DFT results

compound & symmetry & case & theory & remark & result & experimental value \\
\hline
C2Sc3 & No. 164 & S replacing C, 1 out of 14 & r2SCAN meta-GGA & - & length of lattice vector a 3.380 Å; lattice constant c 8.431 Å; mean dopant–neighbour distance over the 6 closest atoms 2.531 Å; atomic volume change ΔΩ/Ω_0 0.204 % & - \\
alpha-Li7N4V & - & - & r2SCAN meta-GGA & - & length of lattice vector a 6.708 Å; lattice constant c 4.841 Å & a = 6.758, c = 4.882 Å (diffraction) \\
Ca2Nb2O7 & Fd-3m & Ru substituting for Ca, 1 in 8 & HSE06 hybrid DFT & - & length of lattice vector a 10.41 Å; mean dopant–neighbour distance over the 2 closest atoms 2.020 Å; atomic volume change ΔΩ/Ω_0 -0.045 % & - \\
SiTc & No. 198 & Pb replacing Si, 1 out of 16 & r2SCAN meta-GGA & - & length of lattice vector a 4.790 Å; mean dopant–neighbour distance over the 13 closest atoms 2.841 Å; atomic volume change ΔΩ/Ω_0 2.861 % & - \\
Ba3O9Ru2Zr & No. 194 & W replacing Ru, 1 out of 4 & r2SCAN meta-GGA & - & length of lattice vector a 5.824 Å; lattice constant c 14.30 Å; mean dopant–neighbour distance over the 6 closest atoms 1.954 Å; atomic volume change ΔΩ/Ω_0 0.945 % & - \\
Ru & - & substitutional Be, 1 out of 36 & r2SCAN meta-GGA & - & length of lattice vector a 2.696 Å; lattice constant c 4.260 Å; mean dopant–neighbour distance over the 12 closest atoms 2.668 Å; atomic volume change ΔΩ/Ω_0 -0.581 % & - \\
F6GaNb & No. 148 & - & DFT (PBEsol) & - & length of lattice vector a 6.288 Å; lattice constant c 15.61 Å & - \\
R-phase BiFeO3 & - & - & r2SCAN meta-GGA & - & length of lattice vector a 5.574 Å; lattice constant c 13.83 Å & a = 5.572, c = 13.853 Å (295 K, X-ray powder diffraction) \\
Cs2HfCl4Br2 & C2/m & - & HSE06 hybrid DFT & - & length of lattice vector a 13.07 Å; cell parameter along the b axis 7.540 Å; lattice constant c 6.417 Å; calculated density 3.918 g/cm^3; ⟨d_NN⟩ 2.779 Å; cell angle beta (conventional cell) 88.90 degrees & - \\
CuGaPt2Sr & No. 119 & Pd replacing Cu, 1 out of 5 & r2SCAN meta-GGA & - & length of lattice vector a 4.203 Å; lattice constant c 11.03 Å; mean dopant–neighbour distance over the 4 closest atoms 2.660 Å; atomic volume change ΔΩ/Ω_0 0.618 % & - \\
PtScSn & No. 189 & - & r2SCAN meta-GGA & - & length of lattice vector a 7.403 Å; lattice constant c 3.715 Å; calculated density 10.13 g/cm^3; ⟨d_NN⟩ 2.794 Å; mean nearest-neighbour (NN) distance of platinum for a coordination number of 9 2.844 Å & a = 7.41, c = 3.62 Å (Fe2P type) \\
La5OSi3 & No. 69 & N replacing O, 1 out of 4 & r2SCAN meta-GGA & doubtful: the cells may differ in a second way, such as a distortion that only some of them made, so their differences needn't come from the stated change & length of lattice vector a 11.47 Å; cell parameter along the b axis 11.47 Å; lattice constant c 14.37 Å & - \\
AlSnS2 & R-3m & - & r2SCAN meta-GGA & - & length of lattice vector a 3.471 Å; lattice constant c 24.30 Å & - \\
8H-ZnS & P63mc & Nb substituting for Zn (site 2 of 4), 1 in 24 & r2SCAN meta-GGA & - & length of lattice vector a 3.822 Å; lattice constant c 24.99 Å; mean dopant–neighbour distance over the 4 closest atoms 2.421 Å; atomic volume change ΔΩ/Ω_0 0.978 % & - \\
SrLaTi2O6 & Pmn21 & C substituting for O (site 3 of 4), 1 in 24 & r2SCAN meta-GGA & - & length of lattice vector a 7.797 Å; cell parameter along the b axis 5.573 Å; lattice constant c 5.581 Å; mean dopant–neighbour distance over the 2 closest atoms 1.935 Å; atomic volume change ΔΩ/Ω_0 0.506 % & - \\
N6Zn & No. 1 & P replacing N (site 5 of 8), 1 out of 24 & HSE06 hybrid DFT & - & length of lattice vector a 5.945 Å; cell parameter along the b axis 6.281 Å; lattice constant c 7.588 Å; mean dopant–nearest-neighbour distance 1.600 Å; atomic volume change ΔΩ/Ω_0 6.058 % & - \\
CsIO3 & No. 31 & Ge replacing I, 1 out of 6 & HSE06 hybrid DFT & - & length of lattice vector a 6.616 Å; cell parameter along the b axis 4.815 Å; lattice constant c 6.776 Å; mean dopant–neighbour distance over the 3 closest atoms 1.704 Å; atomic volume change ΔΩ/Ω_0 1.354 % & - \\
wurtzite CdSe & P63mc & Cu substituting for Cd, 1 in 18 & r2SCAN meta-GGA & - & length of lattice vector a 4.306 Å; lattice constant c 7.058 Å; mean dopant–neighbour distance over the 4 closest atoms 2.436 Å; atomic volume change ΔΩ/Ω_0 -1.835 % & - \\
VZrS2Se2 & P-3m1 & As substituting for Se, 12.5% As & r2SCAN+D3(BJ) & - & length of lattice vector a 3.547 Å; lattice constant c 11.80 Å; mean dopant–neighbour distance over the 3 closest atoms 2.502 Å; atomic volume change ΔΩ/Ω_0 -0.836 % & - \\
InN6Sc3Y2 & No. 10 & O replacing N (next to 4 Sc and 2 Y), 1 out of 12 & r2SCAN meta-GGA & - & length of lattice vector a 5.716 Å; cell parameter along the b axis 3.310 Å; lattice constant c 8.036 Å; mean dopant–neighbour distance over the 6 closest atoms 2.380 Å; atomic volume change ΔΩ/Ω_0 -0.355 % & - \\
As3GeNi4Y2 & No. 115 & - & DFT (PBEsol) & - & length of lattice vector a 4.027 Å; lattice constant c 9.530 Å & - \\
Pd2B & Pnnm & - & r2SCAN meta-GGA & - & length of lattice vector a 4.714 Å; cell parameter along the b axis 5.124 Å; lattice constant c 3.152 Å & a = 4.692, b = 5.127, c = 3.11 Å (diffraction, on the paper's own axes) \\
2H-YCuO2 & P63/mmc & La substituting for Y, 1 in 8 & r2SCAN meta-GGA & - & length of lattice vector a 3.573 Å; lattice constant c 11.32 Å; mean dopant–neighbour distance over the 6 closest atoms 2.405 Å; atomic volume change ΔΩ/Ω_0 2.218 % & - \\
AlC2Cr2Ti & No. 194 & Si replacing C, 1 out of 16 & r2SCAN meta-GGA & - & length of lattice vector a 2.998 Å; lattice constant c 17.82 Å; mean dopant–neighbour distance over the 6 closest atoms 2.288 Å; atomic volume change ΔΩ/Ω_0 2.489 % & - \\